Simulation summary

the zirconium tungsten nitride ZrW3N4 (C2/m) was studied in PET-OMat-S (machine-learned potential), where its GH equals 83.20 GPa, its Young's modulus E in the Hill approximation equals 228.0 GPa, its Poisson's ratio (Voigt–Reuss–Hill average) equals 0.370, its polycrystalline longitudinal elastic wave velocity vl equals 5.500 km s⁻¹, its isotropic aggregate VS equals 2.496 km s⁻¹ and its Debye temperature ΘD from the average sound velocity equals 378.3 K.
SrCdF4 (P4/nmm) was studied in PET-MAD-S 1.6 (machine-learned potential), where its GH equals 25.71 GPa, its Young's modulus E in the Hill approximation equals 70.43 GPa, its single-crystal elastic constant C11 equals 125.5 GPa, its single-crystal elastic constant C12 equals 81.70 GPa, its single-crystal elastic constant C13 equals 60.82 GPa and its single-crystal elastic constant C33 equals 152.3 GPa.
the gallium aluminum arsenide Ga5AlAs6 (Cm) was studied in GFN1-xTB (tight binding), where its GH equals 29.32 GPa, its Young's modulus E in the Hill approximation equals 74.74 GPa, its Poisson's ratio (Voigt–Reuss–Hill average) equals 0.275, its Vickers hardness HV from an empirical formula equals 4.427 GPa, its polycrystalline longitudinal elastic wave velocity vl equals 4.418 km s⁻¹ and its isotropic aggregate VS equals 2.463 km s⁻¹.
Within GFN1-xTB (tight binding), Al2PAs (P-4m2) (at the lattice parameters of Ga2PAs) is found to have a GH of 29.84 GPa, a Young's modulus E in the Hill approximation of 73.57 GPa, a single-crystal elastic constant C11 of 91.12 GPa, a single-crystal elastic constant C12 of 15.61 GPa, a single-crystal elastic constant C13 of 31.19 GPa and a single-crystal elastic constant C33 of 74.56 GPa.
Within CHGNet 0.3.0 (machine-learned potential), CsYMoWO8 (P3m1) is found to have a GH of 8.02 GPa, a Young's modulus E in the Hill approximation of 20.30 GPa, a single-crystal elastic constant C11 of 46.64 GPa, a single-crystal elastic constant C12 of 23.66 GPa, a single-crystal elastic constant C13 of 6.10 GPa and a single-crystal elastic constant C33 of 9.95 GPa.
VTaO2Se2 (Cmmm) was studied in MACE-MPA-0 (machine-learned potential), where its GH equals 44.99 GPa, its Young's modulus E in the Hill approximation equals 112.8 GPa and its maximum phonon frequency at Γ (simulation cell) equals 576.9 1/cm.
Within rigid-ion Morse (force field), the manganese zinc oxide MnZnO2 (Cm) (remark: doubtful) is found to have a GH of 25.45 GPa, a Young's modulus E in the Hill approximation of 71.04 GPa, a maximum phonon frequency at Γ (simulation cell) of 616.9 1/cm, a Poisson's ratio (Voigt–Reuss–Hill average) of 0.396, a polycrystalline longitudinal elastic wave velocity vl of 5.447 km s⁻¹ and an isotropic aggregate VS of 2.263 km s⁻¹.
GaAlPSb (R3m) was studied in DFT-PBE, where its GH equals 36.90 GPa, its Young's modulus E in the Hill approximation equals 92.01 GPa, its single-crystal elastic constant C11 equals 116.4 GPa, its single-crystal elastic constant C12 equals 35.50 GPa and its single-crystal elastic constant C13 equals 28.65 GPa.
Within DFT-PBEsol, cubic lanthanum gallate is found to have a GH of 109.2 GPa, a Young's modulus E in the Hill approximation of 276.2 GPa, a single-crystal elastic constant C11 of 335.9 GPa, a single-crystal elastic constant C12 of 124.8 GPa and a single-crystal elastic constant C44 of 111.8 GPa.
When Si (Fd-3m) is measured, the shear modulus is 66.6 GPa (isotropic aggregate from single-crystal data), the Young's modulus is 162 GPa, the C11 is 167.4 GPa (single crystal, 298 K), the C12 is 63.9 GPa (diamond cubic, single crystal, 300 K, picosecond acoustics phonon imaging) and the C44 is 79.59 GPa (diamond cubic, single crystal). Within DFT-r2SCAN, diamond cubic Si (Fd-3m) is found to have a GH of 68.70 GPa, a Young's modulus E in the Hill approximation of 167.0 GPa, a single-crystal elastic constant C11 of 168.6 GPa, a single-crystal elastic constant C12 of 62.65 GPa and a single-crystal elastic constant C44 of 81.74 GPa.
In experiments on unstrained MgSiN2 (Pna21), the shear modulus is 113 GPa (powder) and the Young's modulus is 281 GPa (powder). Within DFT-PBEsol, magnesium silicon nitride (R3m) (at the lattice parameters of MgGeN2) is found to have a GH of 69.97 GPa, a Young's modulus E in the Hill approximation of 170.2 GPa, a single-crystal elastic constant C11 of 211.1 GPa, a single-crystal elastic constant C12 of 68.67 GPa and a single-crystal elastic constant C13 of 24.99 GPa.
the magnesium zinc sulfide Mg6ZnS7 (R-3m) was studied in MACE-MPA-0 (machine-learned potential), where its GH equals 43.51 GPa, its Young's modulus E in the Hill approximation equals 108.6 GPa, its single-crystal elastic constant C11 equals 133.8 GPa, its single-crystal elastic constant C12 equals 44.93 GPa, its single-crystal elastic constant C13 equals 37.11 GPa and its single-crystal elastic constant C33 equals 140.7 GPa.
Sc3PbC (Pm-3m) was studied in PET-MAD-S 1.6 (machine-learned potential), where its GH equals 68.83 GPa, its Young's modulus E in the Hill approximation equals 164.8 GPa, its single-crystal elastic constant C11 equals 195.3 GPa, its single-crystal elastic constant C12 equals 38.22 GPa, its single-crystal elastic constant C44 equals 63.01 GPa and its Poisson's ratio (Voigt–Reuss–Hill average) equals 0.197.
V6CN2 (P312) was studied in PET-MAD-S 1.6 (machine-learned potential), where its GH equals 126.7 GPa, its Young's modulus E in the Hill approximation equals 325.4 GPa, its single-crystal elastic constant C11 equals 412.0 GPa, its single-crystal elastic constant C12 equals 161.1 GPa, its single-crystal elastic constant C13 equals 182.2 GPa and its single-crystal elastic constant C33 equals 392.2 GPa.
the scandium gallium aluminum nitride Sc3Ga2Al3N8 (Pm) was studied in MACE-MPA-0 (machine-learned potential), where its GH equals 68.40 GPa, its Young's modulus E in the Hill approximation equals 178.4 GPa, its Poisson's ratio (Voigt–Reuss–Hill average) equals 0.304, its polycrystalline longitudinal elastic wave velocity vl equals 7.834 km s⁻¹, its isotropic aggregate VS equals 4.157 km s⁻¹ and its Debye temperature ΘD from the average sound velocity equals 600.0 K.
CoPt3Ni2Cu6 intermetallic (Pmm2) was studied in EAM (force field), where its GH equals 56.83 GPa and its Young's modulus E in the Hill approximation equals 154.3 GPa.
Within MACE-MPA-0 (machine-learned potential), AgCo2Sn intermetallic (Pmm2) is found to have a GH of 32.63 GPa and a Young's modulus E in the Hill approximation of 88.08 GPa.
PtCoFe6 intermetallic (R-3m) was studied in EAM (force field), where its GH equals 86.14 GPa, its Young's modulus E in the Hill approximation equals 227.7 GPa, its single-crystal elastic constant C11 equals 359.4 GPa, its single-crystal elastic constant C12 equals 154.1 GPa, its single-crystal elastic constant C13 equals 125.5 GPa and its single-crystal elastic constant C33 equals 384.7 GPa.
NiRh4Al5 intermetallic (P4/m) was studied in PET-OMat-S (machine-learned potential), where its GH equals 42.07 GPa, its Young's modulus E in the Hill approximation equals 117.1 GPa, its single-crystal elastic constant C11 equals 271.3 GPa, its single-crystal elastic constant C12 equals 130.4 GPa, its single-crystal elastic constant C13 equals 139.2 GPa and its single-crystal elastic constant C33 equals 263.2 GPa.
Within PET-MAD-S 1.6 (machine-learned potential), In3AlSbAs3 (P3m1) is found to have a GH of 25.75 GPa, a Young's modulus E in the Hill approximation of 66.81 GPa, a single-crystal elastic constant C11 of 88.87 GPa, a single-crystal elastic constant C12 of 40.40 GPa, a single-crystal elastic constant C13 of 30.95 GPa and a single-crystal elastic constant C33 of 112.9 GPa.
the hafnium tin sulfide HfSnS4 (Pc) was studied in SevenNet-l3i5 (machine-learned potential), where its GH equals 25.24 GPa, its Young's modulus E in the Hill approximation equals 66.00 GPa, its Poisson's ratio (Voigt–Reuss–Hill average) equals 0.307, its polycrystalline longitudinal elastic wave velocity vl equals 4.009 km s⁻¹, its isotropic aggregate VS equals 2.115 km s⁻¹ and its Debye temperature ΘD from the average sound velocity equals 255.7 K.
SnGeSi2O8 (Pm) was studied in SevenNet-l3i5+D3(BJ) (machine-learned potential), where its GH equals 141.6 GPa and its Young's modulus E in the Hill approximation equals 356.0 GPa.
Within PET-OMat-S (machine-learned potential), the hafnium tungsten vanadium silicide HfWV2Si4 (Pm) is found to have a GH of 92.05 GPa, a Young's modulus E in the Hill approximation of 235.4 GPa, a Poisson's ratio (Voigt–Reuss–Hill average) of 0.279, a polycrystalline longitudinal elastic wave velocity vl of 6.027 km s⁻¹, an isotropic aggregate VS of 3.340 km s⁻¹ and a Debye temperature ΘD from the average sound velocity of 454.2 K.
Experiment gives CdSnO3 (perovskite structure, Pnma) a longitudinal speed of sound of 6.33 km/s (polycrystal) and a transverse speed of sound of 3.38 km/s (polycrystal). cadmium metastannate (C2/m) was studied in MACE-MPA-0 (machine-learned potential), where its GH equals 25.54 GPa, its Young's modulus E in the Hill approximation equals 70.31 GPa, its Poisson's ratio (Voigt–Reuss–Hill average) equals 0.377, its polycrystalline longitudinal elastic wave velocity vl equals 4.489 km s⁻¹, its isotropic aggregate VS equals 1.998 km s⁻¹ and its Debye temperature ΘD from the average sound velocity equals 275.3 K.